DFT results

## orthorhombic Sn3OsFe2Nb3Li3 (#44)
HSE06 results
ΔE_f: -0.08 eV/atom

## Ti3HfAl8 (P3m1)
r²SCAN results
volume per atom: 16.1 Å³ per atom

## tetragonal BiSr2Cl2 (#139)
HSE06 results
theoretical energy band gap: 0.00 eV

## orthorhombic In5AsP2SO2 (#25)
r²SCAN results
volume per atom: 25.0 Å³ per atom

## Be2SnGeP2As2 (C2)
HSE06 results
ΔE_f: -0.27 eV/atom

## rhombohedral ordered Mg0.4Zn0.6S (#160)
B3PW91 results
theoretical energy band gap: 3.84 eV

## trigonal strontium hexafluoroplumbate(IV) (#149)
MS0 results
volume per atom: 18.4 Å³ per atom
measured: SrPbF6 (P42/mmc): volume 15.20 Å³/atom (diffraction)

## Mg3ZnSe4 (Amm2)
vdW-DF2 results
average electron effective mass: 0.15 m_0